When the (110) facet of Ag7Cu3 intermetallic [No. 123] (4.0 Å thin film) is calculated with PBEsol, the surface energy is 1.2 J m-2. When a thin (100)-oriented layer of Ba2MgAsSb (approximately 10 Å thick, indexed in the ordered unit cell, with Ca on the outermost Ba sites) is calculated with PBEsol+D3(BJ), the computed direct gap Eg,dir is 0.949 eV. When copper zinc tin selenide [No. 121] is calculated with HSE06 (remark: doubtful), the computed largest energy gap near the Fermi level is 0.645 eV. Experimentally, Cu2ZnSnSe4 (tetragonal (kesterite or stannite), I-4) has a band gap of 0.93 eV (300 K, spectroscopic ellipsometry). When RhPS [No. 198] is calculated with SCAN+rVV10, the lowest photon energy hν with α ≥ 10 μm⁻¹ is 2.223 eV, the reflectance R at λ = 589 nm is 45.65 %, the index of refraction at 589 nm is 5.163, the optical extinction coefficient at a wavelength of 589 nm is 0.121, the index of refraction at 193 nm is 2.103 and the optical extinction coefficient at a wavelength of 193 nm is 2.274. We ran HSE06 on BaAu2GaGe (barium gold gallium germanide) [No. 119] and found that its bulk elastic modulus is 64 GPa. When a neutral lithium interstitial (Li_{i}) in CsClF6 [No. 148] (24-atom supercell, referenced to the pure elements) is calculated with r2SCAN, the defect formation enthalpy ΔHf is -4.1 eV. When ZrPd2Si2 [Cmc21] is calculated with PET-OMAD-S (machine-learned potential), the bulk elastic modulus is 164 GPa. When a neutral oxygen vacancy (VO) (site 3 of 4) in UPb2TeO8 [No. 14] (24-atom supercell, referenced to the pure elements) is calculated with r2SCAN, the defect formation enthalpy ΔHf is 3.4 eV. We ran MACE-MPA-0 (machine-learned potential) on the (110) surface of MgSc3In2 [P4/mmm] (5.0 Å film) and found that its surface energy is 0.9 J m-2. We ran PBEsol+D3 on SrTeO4 [P2/c] and found that its computed direct gap Eg,dir is 1.927 eV. When C substituting for P in KPbP [P63mc] (25% C) is calculated with LDA (remark: doubtful), the total magnetic moment per cell is 0.225 μ_B and the highest spin moment of any atom is 0.052 μ_B. We ran LDA on ZrMoN2 (zirconium molybdenum nitride) [No. 62] and found that its near-Fermi-level density of states (DOS, window half-width ≈ 0.4 eV) is 0.321 states/eV per atom. We ran MACE-MPA-0 (machine-learned potential) on BaSr3Ir2O9 (barium strontium iridium oxide) [No. 164] and found that its C44 is 49.78 GPa, its Γ-point frequency of the computational cell's topmost phonon branch is 739.9 cm-1, its Voigt-Reuss-Hill Poisson ratio ν_VRH is 0.276, its polycrystalline longitudinal elastic wave velocity vl is 4.630 km/s, its transverse elastic wave velocity in the polycrystal is 2.576 km/s and its Debye temperature ΘD from the average sound velocity is 337.4 K. When the (110) facet of MnFe2PdNi2 intermetallic [No. 123] (3.7 Å thin film) is calculated with r2SCAN, the work function φ is 4.5 eV. We ran r2SCAN on a bismuth-for-silicon substitution (BiSi) (site 4 of 4) in Si7C5Ge2 [No. 119] (14.3% Bi-doped) (remark: doubtful) and found that its near-Fermi-level density of states (DOS, window half-width ≈ 0.4 eV) is 0.243 states/eV per atom. We ran PBEsol on a scandium-for-vanadium substitution (Sc_{V}) in B2 VRu (1 out of 16) and found that its near-Fermi-level density of states (DOS, window half-width ≈ 0.4 eV) is 1.473 states/eV per atom. We ran PBEsol on TiMnRuAl intermetallic [No. 216] and found that its computed bandgap is 0.0 eV. We ran PBEsol on Pt5PdCu4 intermetallic [No. 123] and found that its C44 is 96.79 GPa, its Voigt-Reuss-Hill Poisson ratio ν_VRH is 0.367, its polycrystalline longitudinal elastic wave velocity vl is 4.431 km/s, its transverse elastic wave velocity in the polycrystal is 2.031 km/s and its Debye temperature ΘD from the average sound velocity is 285.7 K. When the (100) facet of Mg2InBi intermetallic [No. 59] (10.5 Å thin film) is calculated with PBEsol+D3(BJ), the work function φ is 3.7 eV. When Ba2PoMnO6(110) [No. 225] (11.6 Å thin film) is calculated with HSE12 (remark: not the ground state), the net magnetic moment μ is 0.3 μB per atom. We ran HISS on the (001) facet of Ti2Fe3Pt4 intermetallic [No. 12] (7.7 Å thin film) and found that its work function φ is 4.1 eV. When a boron-for-nitrogen substitution (BN) in Sr3MnN3 (strontium manganese nitride) [No. 176] (1 out of 12) is calculated with WC, the near-Fermi-level density of states (DOS, window half-width ≈ 0.4 eV) is 0.429 states/eV per atom, the spin polarization near the Fermi level is 50.47 %, the total magnetic moment per cell is 4.453 μ_B and the highest spin moment of any atom is 1.362 μ_B. We ran HSE06 on Hf5Fe4Pd intermetallic [No. 123] and found that its near-Fermi-level density of states (DOS, window half-width ≈ 0.2 eV) is 0.191 states/eV per atom. We ran r2SCAN on a neutral oxygen interstitial (O_{i}) in Ba3Sr2Ca intermetallic [No. 65] (24-atom supercell) and found that its largest displacement magnitude among host-lattice atoms is 0.375 angstrom. We ran MACE-MPA-0 (machine-learned potential) on the neutral gadolinium self-interstitial (Gd_{i}) in gadolinium sesquichloride [No. 12] (Cl-rich case, periodic cell with 30 atoms) and found that its defect formation enthalpy ΔHf is 6.1 eV. When MgZn2SSe2 [No. 44] is calculated with N12, the computed bandgap is 1.9 eV. We ran HSE03 on a tin-for-indium substitution (SnIn) (8-fold site) in ordered In0.5Al0.5As [No. 38] (1 out of 12) and found that its near-Fermi-level density of states (DOS, window half-width ≈ 0.4 eV) is 0.300 states/eV per atom. We ran r²SCAN+SOC on the (11-20) surface of LuCuSi [P63/mmc] (8.1 Å film) (remark: doubtful: it includes the strain energy of another functional's geometry) and found that its surface energy is 1.8 J m-2. We ran PBEsol on the (100) surface of CoPd2 [C2/m] (19.4 Å film) and found that its surface energy is 2.1 J m-2. We ran r²SCAN+SOC on an aluminum-for-zinc substitution (AlZn) (11-fold site) in Ir2AuZn4 intermetallic [No. 65] (1 out of 16) and found that its near-Fermi-level density of states (DOS, window half-width ≈ 0.4 eV) is 0.278 states/eV per atom. We ran r2SCAN on Rb8Na4BiAs3 [Imm2] and found that its formation energy is -0.5 eV per atom. We ran r2SCAN on RaAs2O6 [P-31m] and found that its formation energy is -1.9 eV per atom.